Simulation summary

In the lab, NaCl (Fm-3m) shows a volume of 22.43 Å³/atom (298 K, diffraction). Within WC, NaCl is found to have an average volume per atom of 22.4 Å3/atom.
Experiment gives unstrained InN (P63mc) a volume of 15.39 Å³/atom (diffraction). InN (biaxially strained by -0.8% in the (0001) plane) was studied in PET-OMat-S (machine-learned potential), where its average volume per atom equals 15.9 Å3/atom.
In the lab, NbC (Fm-3m) shows a volume of 11.16 Å³/atom (diffraction). B1 NbC was studied in MEAM (force field), where its average volume per atom equals 11.9 Å3/atom.
In the lab, YBi2O4Cl (P4/mmm) shows a volume of 16.46 Å³/atom (diffraction). YBi<sub>2</sub>O<sub>4</sub>Cl [P4/mmm] was studied in PET-MAD-S 1.6 (machine-learned potential), where its average volume per atom equals 16.7 Å3/atom.
Within PBEsol, InGa<sub>2</sub>AlAs<sub>4</sub> [P-4m2] is found to have an average volume per atom of 24.1 Å3/atom.
As measured, HgTe (F-43m) at ambient pressure has a volume of 33.70 Å³/atom (diffraction). Within PET-MAD-S 1.6 (machine-learned potential), cubic HgTe [F-43m] (pressure: 8 GPa) is found to have an average volume per atom of 30.9 Å3/atom.
L12 ScAl<sub>3</sub> (pressure: 5 GPa) was studied in PBE+D2, where its average volume per atom equals 16.2 Å3/atom.
NbAu<sub>7</sub> [Im-3m] was studied in PBEsol, where its average volume per atom equals 17.1 Å3/atom.
Within PBEsol, ordered AlP<sub>0.5</sub>As<sub>0.5</sub> [P3m1] (biaxially strained by +1.2% in the (11-20) plane) is found to have an average volume per atom of 22.0 Å3/atom.
AgIn3 [P-3m1] was studied in SevenNet-0 (machine-learned potential) (remark: doubtful: it relaxed to a cell whose proportions differ from the given one's by over 8%), where its average volume per atom equals 24.8 Å3/atom.
NbSiC<sub>2</sub> [R3m] was studied in PET-OMAD-S (machine-learned potential), where its average volume per atom equals 12.2 Å3/atom.
SrAlSiH [P3m1] (biaxially strained by -2.25% in the (0001) plane) was studied in r2SCAN, where its average volume per atom equals 18.5 Å3/atom.
Sc2InN3 [I4/mmm] was studied in PET-OMat-S (machine-learned potential), where its average volume per atom equals 12.1 Å3/atom.
When AlAs (F-43m) is measured, the volume is 22.67 Å³/atom (diffraction). zinc-blende AlAs [F-43m] was studied in PBEsol (remark: doubtful), where its average volume per atom equals 22.9 Å3/atom.
Within MACE-MPA-0 (machine-learned potential), Ti<sub>2</sub>PtAl [P4/mmm] is found to have an average volume per atom of 16.0 Å3/atom.
Within PET-OMAD-S (machine-learned potential), Li<sub>2</sub>RhIn [F-43m] is found to have an average volume per atom of 15.1 Å3/atom.
Experiment gives unstrained Cu2O (Pn-3m) a volume of 12.96 Å³/atom (diffraction). Within WC, Cu<sub>2</sub>O [Pn-3m] (biaxially strained by -1.5% in the (001) plane) is found to have an average volume per atom of 12.7 Å3/atom.
Within PBE, TiAl<sub>3</sub> [Cmmm] is found to have an average volume per atom of 16.3 Å3/atom.
Within PBEsol, half-Heusler VFeSb (pressure: 4 GPa) is found to have an average volume per atom of 15.3 Å3/atom.
Experimentally, unstrained CsF (Fm-3m) has a volume of 27.11 Å³/atom (diffraction). Within LDA, rock-salt CsF [Fm-3m] (biaxially strained by -3% in the (001) plane) is found to have an average volume per atom of 23.3 Å3/atom.
Within r2SCAN, Al<sub>3</sub>BN<sub>2</sub>P<sub>2</sub> [P-4m2] ([001] axis strained uniaxially by +1.6%) is found to have an average volume per atom of 12.9 Å3/atom.
Experiment gives OsS2 (Pa-3) a volume of 14.79 Å³/atom (diffraction). Within PET-OMAD-S (machine-learned potential), OsS2 [Pnnm] is found to have an average volume per atom of 15.2 Å3/atom.
Measurements on LuCuS2 (Pnma) find a volume of 20.06 Å³/atom (diffraction). LuCuS<sub>2</sub> [P3m1] was studied in LAK, where its average volume per atom equals 20.2 Å3/atom.
Experiment gives unstrained SiC (F-43m) a volume of 10.35 Å³/atom (diffraction). Within PBE+D3(BJ), 3C-SiC [F-43m] ([110] axis strained uniaxially by -2%) is found to have an average volume per atom of 10.1 Å3/atom.
LaCuAs<sub>2</sub> [P4/nmm] was studied in LDA, where its average volume per atom equals 19.8 Å3/atom.
Experimentally, unstrained GeTe (Fm-3m) has a volume of 26.81 Å³/atom (diffraction). Within PBEsol, alpha-GeTe (biaxially strained by -0.75% in the (0001) plane) is found to have an average volume per atom of 26.0 Å3/atom.
Within PBE+D3, rock-salt SrTe (pressure: 1 GPa) is found to have an average volume per atom of 35.8 Å3/atom.
ordered Ga<sub>0.5</sub>Al<sub>0.5</sub>N [P4/mmm] ([001] axis strained uniaxially by -2%) was studied in r2SCAN, where its average volume per atom equals 8.8 Å3/atom.
In experiments on LuPO4 (I41/amd) at ambient pressure, the volume is 11.40 Å³/atom (diffraction). Within PET-OMAD-S (machine-learned potential), xenotime-type LuPO<sub>4</sub> (pressure: 3 GPa) is found to have an average volume per atom of 11.3 Å3/atom.
Within r2SCAN, CuTiS2 [P-3m1] is found to have an average volume per atom of 15.2 Å3/atom.
Experiment gives unstrained BP (F-43m) a volume of 11.68 Å³/atom (diffraction). Within LDA, c-BP ([111] axis strained uniaxially by +2%) is found to have an average volume per atom of 11.6 Å3/atom.
Al2AsSb [P-4m2] (+2.4% uniaxial strain along [001]) was studied in PET-OMat-S (machine-learned potential), where its average volume per atom equals 27.0 Å3/atom.